Computed values

BaAl2HfO6 in P4/mmm / r²SCAN / E_f -3.19 eV atom⁻¹
Pb5CdSe6 in C2/m / GFN1-xTB (tight binding) / incompressibility 46 GPa
tetragonal HfPb4Ge5 in I-4 / PET-OMat-S (machine-learned potential) / cell volume per atom 32.6 A^3/atom
zinc-blende MgSe in F-43m / PET-MAD-S 1.6 (machine-learned potential) / cell volume per atom 26.4 A^3/atom
InGaSb2 in P3m1, +3% uniaxial strain along [1-100] / PBE (remark: without LO-TO splitting) / highest phonon wavenumber at q = 0 (without LO–TO splitting) 191 cm^-1
SnSi3 in Fmm2, +1% uniaxial strain along [001] / LDA / cell volume per atom 23.9 A^3/atom
monoclinic Ga8P5As3 in Pm / SevenNet-0+D3(BJ) (machine-learned potential) / incompressibility 75 GPa
orthorhombic CsHgSe in Cmcm / MACE-MPA-0 (machine-learned potential) (remark: doubtful: it relaxed to a cell whose proportions differ from the given one's by over 8%) / cell volume per atom 46.3 A^3/atom
Ni4As3Bi in Pmm2, -1.5% uniaxial strain along [100] / r²SCAN / N(E) within ~0.2 eV of E_F 0.555 states/eV per atom
Ba6GeN2Te in P-6m2 / PBE / calculated bandgap energy 0.20 eV
trigonal RuCo in P3m1 / PBEsol / lattice parameter a 2.616 angstrom / c 20.14 angstrom / density 11.13 g/cc / mean nearest-neighbour distance 2.489 angstrom / shortest bond length from Co to its first coordination sphere 2.418 angstrom / longest center-to-vertex distance in the Co coordination polyhedron 2.616 angstrom
rhombohedral Cs3Rb5O4 in R3m / PBEsol / CBM effective mass 0.35 m_e
monoclinic BaSrTi2O6 in Pm, at 3 GPa / vdW-DF-C09 (remark: doubtful) / harmonic mean of the directional hole effective masses 1.106 m_e
orthorhombic In4TeSeS2 in Fmm2 / r²SCAN (remark: doubtful: the gap is so narrow that the bands may be inverted) / harmonic mean of the directional hole effective masses 0.415 m_e
trigonal SiSn in P3m1 / PBEsol / N(E) within ~0.4 eV of E_F 0.166 states/eV per atom
rock-salt SrTe in Fm-3m, +1.2% uniaxial strain along [001] / PBE / calculated bandgap energy 1.78 eV [lab value: unstrained SrTe (Fm-3m): smallest direct gap 3.6 eV (optical spectroscopy)]
Ag2Cu3AuSn2 in Pm / PBEsol / cell volume per atom 16.1 A^3/atom
monoclinic Ru3NiGeSi3 in Pm / revTPSS (remark: doubtful: it includes the strain energy of another functional's geometry) / E_f -0.57 eV atom⁻¹
In3AsSb2 in I-4m2 / AM05 / E_f -0.12 eV atom⁻¹
orthorhombic CsO in Immm / SevenNet-l3i5 (machine-learned potential) (remark: without LO-TO splitting) / highest phonon wavenumber at q = 0 (without LO–TO splitting) 792 cm^-1 [lab value: highest zone-centre phonon 742 cm⁻¹ (by Raman scattering)]
tetragonal Sr3ZrTi2O9 in P4/mmm / SevenNet-l3i5 (machine-learned potential) / E_f -3.14 eV atom⁻¹
trigonal GeBiSb3Te7 in P3m1, -1.2% biaxial strain in the (0001) plane / rev-vdW-DF2 / lattice parameter a 4.274 angstrom / c 24.05 angstrom / density 6.725 g/cc / mean nearest-neighbour distance 3.031 angstrom / shortest bond length from Ge to its first coordination sphere 2.991 angstrom / longest center-to-vertex distance in the Ge coordination polyhedron 2.994 angstrom
trigonal SnO2 in P3221 / LDA+U / CBM effective mass 0.36 m_e [lab value: SnO2 (P42/mnm): electron mass 0.3 m_e (density-of-states)]
tetragonal MoWO6 in P4mm / PBEsol / lattice parameter a 5.283 angstrom / c 3.988 angstrom / density 5.606 g/cc / mean nearest-neighbour distance 1.805 angstrom / longest center-to-vertex distance in the O coordination polyhedron 1.896 angstrom